First-principles data

[DFT (LDA)] ZrTi4Se10 (space group P-3m1), neutral Se vacancy (site 3 of 5), 45-atom cell: density of states within about 0.4 eV of the Fermi level = 0.465 states/eV per atom
[HISS] monoclinic AgGa2S3I (space group #8), sulfur-site nitrogen (N(S)) (next to 2 Ag and 2 Ga), 1 out of 15 (remark: doubtful): theoretical widest gap near the Fermi level = 1.280 eV
[SevenNet-l3i5 (machine-learned potential)] Ag2CuSbTe4 (space group I-42m): volume = 32.4 Å³ per atom
[r2SCAN+D3(BJ)] hexagonal Ca-Mg compound Ca5Mg (space group #187), neutral hydrogen in an interstitial position (H(i)), 24-site supercell, μ_Mg at the Mg-rich limit: formation energy = -0.99 eV
[DFT-HSE06] orthorhombic strontium nickel fluoride SrNiF4 (space group #36) (remark: not the ground state): largest spin moment on one atom = 1.800 μB
[DFT-r2SCAN] tetragonal ordered MgS0.8Se0.2 (space group #139), (100) facet, 5.6 Å thick film: surface energy = 1.11 J/m²
[DFT-r2SCAN] orthorhombic Co-Ni-Cu-Al compound CoNi2Cu3Al6 (space group #65): density of states within about 0.4 eV of the Fermi level = 0.268 states/eV per atom, spin polarisation near the Fermi level = -11.54 %, largest spin moment on one atom = 0.948 μB
[DFT-PBEsol] trigonal Pb5SnS3Se3 (space group #156): bulk modulus = 55 GPa
[vdW-DF2] tetragonal Ta-W-Ru compound Ta3W2Ru (space group #123), (110) facet, 6.8 Å thick film: density of states within about 0.2 eV of the Fermi level = 1.118 states/eV per atom
[BEEF-vdW] monoclinic Ti2CPb (space group #12): theoretical band gap = 0.00 eV
[AM05] cubic iron germanide Fe13Ge3 (space group #221), iron-site osmium (Os(Fe)) (site 2 of 4), 1 out of 26: density of states within about 0.4 eV of the Fermi level = 0.970 states/eV per atom, spin polarisation near the Fermi level = -19.60 %, net spin moment of the cell = 53.12 μB, largest spin moment on one atom = 2.532 μB
[DFT-r2SCAN] triclinic In6As5Sb (space group #2), neutral indium on the arsenic site (In(As)) (site 2 of 3), 24-atom supercell, referenced to the pure elements (remark: doubtful: it includes the strain energy of another functional's geometry): formation energy = 0.65 eV
[MVS] Ti6N5 (space group C2/m), neutral N vacancy (site 1 of 3), 33-atom cell: density of states within about 0.4 eV of the Fermi level = 0.418 states/eV per atom
[rVV10] NbMo3S7Se (space group Pm), Cr substituting for Mo (next to 6 S), 1 in 6: density of states within about 0.4 eV of the Fermi level = 0.319 states/eV per atom, spin polarisation near the Fermi level = -10.19 %, net spin moment of the cell = 0.560 μB, largest spin moment on one atom = 0.879 μB
[DFT-HSE06] tetragonal calcium zinc platinum germanide CaZnPtGe2 (space group #119), (100) facet, 6.2 Å thick film (remark: doubtful: it includes the strain energy of another functional's geometry): surface energy = 1.01 J/m²
[r2SCAN-L] NiAs-type IrSn, tin-site zirconium (Zr(Sn)), x_Zr = 4.17%: density of states within about 0.4 eV of the Fermi level = 0.423 states/eV per atom
[r2SCAN+SOC] SnSi7 (space group P21/m): density of states within about 0.4 eV of the Fermi level = 0.111 states/eV per atom
[DFT-HSE06] V4CuTe8 (space group F-43m), (001) surface, 5.4 Å film: magnetic moment = 0.42 μB per atom
[DFT-HSE06] tetragonal Au-Ag-In compound AuAgIn4 (space group #123): density of states within about 0.2 eV of the Fermi level = 0.313 states/eV per atom
[PBEsol+DMFT] trigonal Ni-In compound Ni2In3 (space group #164): largest lasting moment of a d shell in the paramagnet = 0.037 μB, largest instantaneous moment of a d shell = 0.953 μB
[DFT-PBEsol] cubic tantalum iridium germanide TaIrGe (space group #216), (110) facet, 12.6 Å thick film: work function = 4.56 eV
[WC] tetragonal Mg-Y-Au compound Mg2YAu2 (space group #139) (remark: doubtful: it includes the strain energy of another functional's geometry): formation energy = -0.61 eV per atom
[DFT-r2SCAN] orthorhombic barium silver copper sulfide BaAgCuS2 (space group #67): volume = 22.0 Å³ per atom
[PBEsol+D3] rhombohedral MgAsSe3 (space group #148): volume = 23.9 Å³ per atom
[HSE06+D3(BJ)] In3GaSe4 (space group Cm), Pb substituting for In (site 3 of 3), 1 in 12 (remark: doubtful): net spin moment of the cell = 0.000 μB, largest spin moment on one atom = 0.000 μB
[r2SCAN+D3(BJ)] monoclinic TaSn2S4Se2 (space group #12), two-dimensional structure, 2 ML: density of states within about 0.2 eV of the Fermi level = 0.189 states/eV per atom
[DFT (LDA)] rhombohedral Pd-Ni-Ga-Al compound PdNi3Ga3Al (space group #146), neutral carbon in an interstitial position (C(i)), 32-atom supercell, referenced to the pure elements (remark: doubtful: it includes the strain energy of another functional's geometry): formation energy = 2.68 eV
[DFT-r2SCAN] monoclinic hafnium zirconium molybdenum oxide HfZrMoO6 (space group #8): largest spin moment on one atom = 1.750 μB, energy of mixing from Zr2MoO6 and Hf2MoO6 in the C2/m structure = 0.617 meV/atom
[DFT-HSE06] trigonal ordered GeS0.5Se0.5 (space group #156), neutral sulfur on the selenium site (S(Se)) (site 1 of 3), supercell size: 48 atoms: theoretical widest gap near the Fermi level = 0.374 eV, theoretical gap between filled and empty levels = 0.374 eV; vs measured: undoped GeS0.5Se0.5 (alloy, Pnma): band gap 1.28 eV (optical absorption)
[HISS] tetragonal lanthanum iron silicide LaFeSi3 (space group #107): density of states within about 0.2 eV of the Fermi level = 0.309 states/eV per atom
[DFT (LDA)] ZrTiSi (space group P31m): density of states within about 0.4 eV of the Fermi level = 0.820 states/eV per atom
[DFT-r2SCAN] tetragonal copper cobalt telluride CuCo2Te4 (space group #141), tellurium-site phosphorus (P(Te)), 1 out of 16: lattice constant a = 7.514 Å, lattice constant c = 10.61 Å, mean distance from the doped site to its 4 nearest neighbours = 2.300 Å, change in volume per atom = -2.300 %